rVV10 gives triclinic C7H10O5 in P1 (pressure: 2 GPa) a cell volume per atom of 8 Å³/atom. In the lab, C7H10O5 (P1) at ambient pressure shows a volume of 8.71 Å³/atom (100 K, diffraction).

vdW-DF3-opt2 gives orthorhombic ZnSiSbP in I2_12_12_1 a cell volume per atom of 23 Å³/atom.

r2SCAN+rVV10 gives monoclinic InPdF6 in C2/m a cell volume per atom of 13 Å³/atom.

PET-MAD-S 1.6 (machine-learned potential) predicts that Fr2TeCl6 in Fm-3m (+0.8% biaxial strain in the (110) plane) has a cell volume per atom of 32 Å³/atom.